We ran DFT-PBEsol on Cs2PtClF5 (space group I4mm) and found that its effective mass of electrons is 1.79 m_0.
When Ba2SrHfTi2O9 (space group Cmmm) is calculated with DFT-PBEsol, the effective mass of electrons is 0.63 m_0.
When a freestanding sheet of CaBr2 is calculated with hybrid DFT (HSE06), the E_vac − E_CBM is 2.01 eV.
We ran PET-MAD-S 1.6 (machine-learned potential) on the (11-20) surface of alpha-NaFeO2-type SrHfN2 (space group R-3m) (9.9 Å film) and found that its surface energy σ is 1.47 J/m^2.
When CsAg2Cl2I (space group P21/m) is calculated with PET-OMat-S (machine-learned potential), the Hill shear modulus is 1.97 GPa, the E_VRH is 5.36 GPa, the Poisson's ratio (Hill) is 0.361, the isotropic aggregate VP is 1.471 km s⁻¹, the transverse acoustic velocity vT in polycrystalline form is 0.686 km s⁻¹ and the elastic-constant Debye temperature TD is 69.54 K.
When neutral V_H in cubic perovskite RbMgH3 (40-atom simulation cell) is calculated with DFT-PBEsol, the total magnetic moment per cell is 0.999 μ_B and the maximum atom-resolved spin moment is 0.034 μ_B.
We ran DFT (r2SCAN) on SnSi3Ge4 (space group P-43m) (remark: doubtful: it includes the strain energy of another functional's geometry) and found that its alloy formation enthalpy from the F-43m parent compounds SiGe and SnGe is 39.35 meV atom⁻¹.
We ran DFT (LDA) on S_N in GaBNP (space group P-6m2) (site fraction 1/9) and found that its theoretical E_LUMO − E_HOMO is 0.000 eV.
We ran DFT-PBEsol on AuCu3-type YPt3 (remark: doubtful) and found that its density of states within about 0.4 eV of the Fermi energy is 0.609 states/eV per atom.
When a freestanding sheet of 2H-WS2 (3 layers thick) is calculated with PW91, the E_vac − E_CBM is 4.04 eV. Measurements on WS2 (R3m) find an electron affinity of 3.62 eV (film, 1 layer, inverse photoemission with UPS).
We ran DFT-PBE on Nb_Ta in TaMoS4 (space group P-6m2) (site fraction 1/4) (remark: doubtful) and found that its density of states within about 0.4 eV of the Fermi energy is 0.336 states/eV per atom.
We ran HSE06@PBE on InAlO3 (space group R3c) and found that its theoretical largest eigenvalue gap in the neighborhood of the Fermi level is 3.804 eV and its theoretical E_LUMO − E_HOMO is 3.804 eV.
When Bi_Sn in a sheet of SnSe2 (x_Bi = 25%) is calculated with DFT-PBE, the work function Φ is 5.63 eV.
When Cd2Hg2ZnTe5 (space group R3m) is calculated with rev-vdW-DF2, the compression modulus is 35 GPa.
When a freestanding sheet of GeBiSbTe4 (space group R3m) (number of layers: 1) is calculated with hybrid DFT (HSE06), the theoretical bandgap is 1.19 eV. As measured, bulk GeBiSbTe4 (trigonal, R-3m) has a band gap of 0.2 eV.
When neutral V_Te in Al4TeSe2S (space group P3m1) (32-atom supercell, referenced to the pure elements) is calculated with PBE+D3(BJ), the defect formation enthalpy ΔHf is 1.78 eV.